First-principles data

Within DFT (PBE), the (100) surface of BaTeS₂ (P4̄2₁m) (3.6 Å film) is found to have a valence band maximum below the vacuum level of 4.2 eV.
Within DFT (PBEsol), cubic ZnTe is found to have a unit-cell parameter a of 6.054 Å, a density of 5.777 g/cm³, a mean NN distance of 2.621 Å and a separation of the closest pair of atoms of 2.621 Å. In the lab, it shows a = 6.101 Å (powder, X-ray diffraction) and a density of 5.641 g/cm³ (sphalerite type, 298 K, X-ray diffraction).
Within HSE06@PBE, the (101̄0) surface of indium gallium arsenide InGa₅As₆ (P31m) (12.1 Å film) is found to have an electron affinity (EA) of 3.6 eV.
Within DFT (PBE), the (101̄1) surface of gallium aluminum oxide GaAlO₃ (R3̄) (8.1 Å film) is found to have an electron affinity (EA) of 4.4 eV.
Within HSE06@PBE, a two-dimensional (2D) nanosheet of In₂TeSe (R3m) (2 layers) is found to have a calculated band gap Eg of 1.4 eV.
Within DFT (PBE), the (0001) surface of hcp Fe (P6₃/mmc) (9.6 Å film) (remark: doubtful) is found to have a DOS within ~0.2 eV of EF of 1.774 states/eV per atom.
Within DFT (PBEsol), SnCSi₆ (Pm) is found to have an isotropic aggregate VS of 4.321 km/s and a Debye temperature (elastic) of 536.8 K.
Within PW91, the (110) surface of B33 ZrNi (Cmcm) (12.5 Å film) is found to have an E_surf of 2.2 J/m².
Within DFT (PBEsol), the neutral Re vacancy (V_Re) in rhenium silver chloride ReAg₂Cl₆ (R3̄) (36-atom cell, from the pure elements) (remark: doubtful: it includes the strain energy of another functional's geometry) is found to have an energy of formation of 1.4 eV.
Within DFT (PBEsol), the (010) surface of iron nickel boride FeNiB (Ima2) (7.5 Å film) is found to have a DOS within ~0.2 eV of EF of 0.800 states/eV per atom, an electron spin polarization in an energy window around EF of -48.95 % and a highest spin moment of any atom of 2.406 Bohr magnetons.
The (112̄0) surface of GaAlNP (P3m1) (3.5 Å film) was studied in MS2, where its calculated Eg^dir equals 2.644 eV.
Within DFT (PBEsol), the cobalt nickel silicide CoNiSi₄ (R3̄m) (remark: doubtful: it includes the strain energy of another functional's geometry) is found to have a ΔEf of -0.5 eV atom⁻¹.
Within DFT (LDA), the (010) surface of gold copper antimonide AuCuSb (Pmm2) (6.3 Å film) is found to have a calculated band gap Eg of 0.0 eV.
The (101̄0) surface of tungsten nitride WN (P6₃mc) (7.5 Å film) was studied in DFT (PBE) (remark: doubtful: it includes the strain energy of another functional's geometry), where its E_surf equals 1.3 J/m².
Within PBE+D3, CaBe₂AsP (C2/m) is found to have a ΔEf of -0.7 eV atom⁻¹.
The (101) surface of strontium rhodium germanide SrRh₂Ge₂ (I4/mmm) (3.9 Å film) was studied in DFT (PBE), where its E_vac − EF equals 4.4 eV.
Within DFT (PBE), I substituting for Te (I_Te) (next to 1 Bi and 2 Sb) in a sheet of BiSbTe₃ (1 in 12) (remark: doubtful) is found to have an E_vac − EF of 4.3 eV.
the scandium indium nitride Sc₅InN₆ (C2/m) was studied in DFT (PBEsol), where its ΔEf equals -1.7 eV atom⁻¹.
Within PBE+D3(BJ), Te substituting for Br (Te_Br) in SbSBr (Pnma) (1 in 8) is found to have a substitutional energy of 2.0 eV.
Within DFT (PBE), the (11-20) surface of CoCu (P-6m2) (8.6 Å film) is found to have an E_vac − EF of 3.9 eV.
Within DFT (PBEsol), Co substituting for Cu (Co_Cu) in stannite Cu₂CdGeSe₄ (I4̄2m) (1 in 8) is found to have a highest spin moment of any atom of 1.710 Bohr magnetons.
A neutral Si-on-Ge antisite (next to 2 Pb and 2 Si) in PbSi3Ge4 (P-4m2) (32-atom cell, from the pure elements) was studied in DFT (PBEsol), where its energy of formation equals 0.1 eV.
ZrSnGeSi₃N₈ (Pm) was studied in MACE-MPA-0 (machine-learned potential), where its bulk modulus B equals 110 GPa.
A (110) surface slab of Co-Ti compound CoTi (about 8 Å thick, with Mn for the outermost Ti) was studied in DFT (PBEsol), where its calculated band gap Eg equals 0.0 eV.
Within rVV10, P substituting for Te (P_Te) (site 4 of 8) in vanadium molybdenum telluride VMo₃Te₈ (Pm) (1 in 16) is found to have a DOS within ~0.4 eV of EF of 0.476 states/eV per atom.
Within DFT (LDA), a two-dimensional (2D) nanosheet of cadmium manganese chloride CdMnCl₄ (C2/m) (1 layer) is found to have a calculated band gap Eg of 1.6 eV.
Within hybrid DFT (HSE06), the (100) surface of ZrSe2 (P21/c) (19.2 Å film) is found to have a calculated band gap Eg of 0.9 eV. Experiment gives bulk ZrSe2 (P-3m1) a band gap of 1.12 eV (single crystal, optical absorption).
Within DFT (PBE), the neutral Ni vacancy (V_Ni) (site 2 of 2) in Ni-Fe compound Ni₃Fe (I4/mmm) (32-atom cell, Ni-rich) (remark: doubtful) is found to have an energy of formation of 1.7 eV.
The (010) surface of potassium lithium gold sulfide KLiAu₂S₂ (Amm2) (8.8 Å film) was studied in DFT (PBEsol) (remark: doubtful: it includes the strain energy of another functional's geometry), where its E_surf equals 0.1 J/m².
Within MACE-MPA-0 (machine-learned potential), Si substituting for Ga (Si_Ga) in Li-Au-Ga compound Li₂AuGa (F4̄3m) (1 in 8) is found to have a substitutional energy of 0.2 eV.
Within DFT (PBEsol), Sn substituting for Al (Sn_Al) (next to 8 Al and 4 W) in W-Mo-Cu-Al compound WMoCuAl₅ (P4/mmm) (1 in 20) is found to have a DOS within ~0.4 eV of EF of 0.217 states/eV per atom.
Within DFT (PBEsol), the neutral Sb vacancy (V_Sb) in potassium silver bismuth antimonide K₂AgBiSb₂ (P4̄m2) (24-atom cell) (remark: doubtful) is found to have a DOS within ~0.4 eV of EF of 0.257 states/eV per atom.